DFT results

optB86b-vdW run on rhombohedral HoNaO2 [#166] finished: ρ_calc = 6.69 g/cm^3, energy relative to competing phases = 5 meV/atom
r2SCAN run on GdRe4GeSi [Cmmm] finished: formation enthalpy = -0.37 eV per atom
DD-r²SCANH with spin-orbit coupling run on rhombohedral Ba2P2S6 [#166] finished: computed electronic band gap = 3.74 eV; vs expt.: Ba2P2S6 (P21/c): band gap 4.3 eV (powder, 295 K, UV-vis diffuse reflectance)
r²SCAN+rVV10 run on tetragonal BiEuSn [#141] (remark: the magnetic order is undecided) finished: net magnetization = 0.00 μB per atom
r²SCAN+U run on triclinic CrCuMnO6 [#2] finished: net magnetization = 0.00 μB per atom
PBE run on monoclinic O7Si2V2 [#12] finished: computed electronic band gap = 0.00 eV
rev-vdW-DF2 run on monoclinic Br2MoN2 [#12] finished: mean atomic volume = 21.2 A^3/atom
r2SCAN run on rhombohedral CrFeS3 [#161] finished: ρ_calc = 3.99 g/cm^3, energy relative to competing phases = 78 meV/atom, cohesive energy = 4.13 eV per atom
optB86b-vdW run on trigonal GeI5InSr3 [#156] finished: ρ_calc = 4.44 g/cm^3, energy relative to competing phases = 78 meV/atom
PBE run on monoclinic F5IPb3 [#11] finished: formation enthalpy = -2.06 eV per atom
r2SCAN run on monoclinic Cl7CsTi2 [#13] finished: formation enthalpy = -2.05 eV per atom
r2SCAN run on rhombohedral B9Be2N9 [#160] finished: formation enthalpy = -1.07 eV per atom
the Bethe-Salpeter equation (on r²SCAN's bands) run on ringwoodite (Mg2O4Si) finished: BSE-calculated electron–hole binding energy of the lowest-lying spin-singlet exciton = 0.654 eV, E(first bright exciton) − E(S1) = 121 meV, first bright exciton's total oscillator strength = 5.38 per nm³, oscillator strength f of the lowest-energy bright exciton, maximized over light polarization = 5.4 per nm³
r2SCAN run on La2GeAs [I41/amd] finished: mean atomic volume = 30.2 A^3/atom
r²SCAN+rVV10 run on AgHgSbTe3 [Cc] finished: bulk modulus K = 26 GPa
r2SCAN run on orthorhombic Al2EuLuO6 [#26] finished: bulk modulus K = 210 GPa
r²SCAN+U run on monoclinic MoO6Sr2Ta [#14] finished: computed electronic band gap = 2.16 eV
r2SCAN run on orthorhombic PtSSn [#29] finished: formation enthalpy = -0.66 eV per atom
GW (G₀W₀@HSE06) run on triclinic BrLaO4W [#2], start: HSE06 finished: computed electronic band gap = 5.38 eV
PBEsol, Reuss's bound at 300 K run on monoclinic Li2LuO4Y [#11] finished: PBEsol Reuss bulk modulus KR at room temperature = 122.4 GPa
r2SCAN run on rhombohedral Ce2Rh3Si [#166] finished: ρ_calc = 9.76 g/cm^3, energy relative to competing phases = 0 meV/atom, cohesive energy = 5.80 eV per atom, DOS at the Fermi level = 0.79 per eV per atom
r²SCAN+rVV10 run on Ni3SeO8 [R-3m] finished: computed electronic band gap = 0.00 eV
r2SCAN run on cubic BaBiHfO6Sc [#216] finished: formation enthalpy = -2.90 eV per atom
r2SCAN run on double perovskite Ba2ErNbO6 (remark: 4f moments left out) finished: net magnetization = 0.00 μB per atom
r²SCAN+U fit to orders, Monte Carlo run on cubic perovskite Cl3MnRb finished: T_N (fit to magnetic configurations) = 91 K; vs expt.: Néel temperature 112.5 K (cubic, high-pressure phase)
r²SCAN+rVV10 run on tetragonal CaP4Si2Sr [#82] finished: modulus of rigidity (G) = 19 GPa, Young's modulus (Y) = 51 GPa
r²SCAN+U run on CsFeF4 [P-62m] finished: ρ_calc = 4.16 g/cm^3, energy relative to competing phases = -21 meV/atom
PBE run on CaAl2Si2-type As2BaCd2 finished: formation enthalpy = -0.66 eV per atom
r2SCAN run on β-F6Na2Th finished: ρ_calc = 5.54 g/cm^3, cohesive energy = 5.32 eV per atom
r2SCAN run on La2Co15Ni2 [R-3m] finished: net magnetization = 1.37 μB per atom
r²SCAN+U run on monoclinic F12Li5Ni2 [#5] (remark: the magnetic order is undecided) finished: maximum on-site magnetic moment = 0.92 μB, net magnetization = 0.07 T, energy of the lowest non-ferromagnetic order relative to the ferromagnetic state = 0.0 meV per magnetic atom
r²SCAN+rVV10 run on Ac2ThSnS3 [Cc] finished: formation enthalpy = -1.87 eV per atom